Calculations on CaCu5-type lanthanum pentanickel with BEEF-vdW yield a spin moment of nickel of 0.40 Bohr magnetons.
With revPBE+D3, we obtain for barium zinc pyrophosphate (space group P-1, no. 2) a clamped-ion dielectric permittivity ε(∞) of 3.01.
Calculations on beryllium hexaaluminate (space group P21/c, no. 14) with GGA-PBEsol yield a lattice parameter a of 8.947 Å, a unit-cell edge length b of 13.858 Å and a unit cell dimension c of 9.579 Å.
Calculations on SmPd2Al3 (space group P6/mmm, no. 191) with SCAN yield an E_form of -0.98 eV per atom.
Calculations on yttrium indium oxide (space group P63cm, no. 185) with revPBE+D3 yield a clamped-ion dielectric permittivity ε(∞) of 4.40.
With GGA-PBEsol, we obtain for scheelite lithium gadolinium fluoride an E_form of -3.72 eV per atom.
Calculations on sulvanite copper niobium sulfide (space group P-43m, no. 215) (geometry optimized with r2SCAN) with an optimally tuned hybrid with spin-orbit coupling yield a theoretical energy gap of 2.90 eV.
In the lab, OsAs2 (Pnnm) shows an optical gap of 0.9 eV (300 K, direct). Calculations on omeiite (OsAs2) (space group Pnnm) with vdW-DF-cx yield a theoretical energy gap of 0.64 eV.
As measured, K2CrO4 (Pnma) has a = 7.663, b = 5.922, c = 10.388 Å (diffraction, on the paper's own axes). Calculations on K2CrO4 (space group Pnma) with PBE0 yield a lattice parameter a of 7.680 Å, a unit-cell edge length b of 5.975 Å and a unit cell dimension c of 10.467 Å.
With r2SCAN+D4, we obtain for double perovskite Ba2EuSbO6 an E_form of -2.80 eV per atom.
With PBE0, we obtain for Eu3Fe5O12 (space group Ia-3d) an E_form of -2.29 eV per atom.
In the lab, Sm4GaSbS9 (Aea2) shows an optical gap of 2.23 eV (orthorhombic). With LAK, we obtain for Sm4GaSbS9 (space group Aea2, no. 41) (remark: 4f levels left out) a theoretical minimum vertical gap between the valence and conduction bands of 2.79 eV.